Within r²SCAN, a tin atom occupying an antimony lattice site (next to 1 Al and 3 In) in AlInPSb (P3m1, No. 156) (1 in 18) is found to have a lattice parameter a of 4.234 Å, a c-axis length of 14.10 Å, a mean dopant-site bond length (CN = 4) of 2.683 Å and a volume change per atom of -0.206 %.
Within r²SCAN, the (110) surface of Cd2ZnSSe2 (Cmc21) (18.6 Å film) is found to have an E_surf of 0.79 J m-2.
Within r²SCAN, BaFe2Se4 (I4/m, No. 87) (remark: not the ground state; doubtful) is found to have a lattice parameter a of 7.890 Å, a c-axis length of 5.242 Å, a D_calc of 5.749 g/cm³, a ⟨dNN⟩ of 2.408 Å and a mean Ba–neighbor distance (12 nearest neighbors) of 3.573 Å. Experimentally, BaFe2Se4 (I4/m) has a = 8.015, c = 5.494 Å (295 K, powder X-ray diffraction).
A tin atom occupying a gallium lattice site in Ga2MnO8W (Cmmm, No. 65) (1 in 8) was studied in r²SCAN, where its net spin magnetic moment per cell equals 13 μB and its largest on-site spin moment equals 2.802 μB.
FeIO6Sr (P312, No. 149) was studied in HISS (remark: not the ground state), where its me* equals 0.96 m_e.
Within r²SCAN, a neutral gallium-on-platinum antisite (site 2 of 3) in Ga3La2Pt4Sc (P-4m2, No. 115) (30-atom cell, from the pure elements) is found to have a defect formation energy of 0.95 eV.
Fe2ZnAl (I-4m2) was studied in r²SCAN, where its cell volume per atom equals 12.7 Å³/atom.
Within HSE06, Al substituting for Ga (11-fold site) in CoGa2 (P21/m) (1 in 24) is found to have a substitution energy E_sub of -0.38 eV.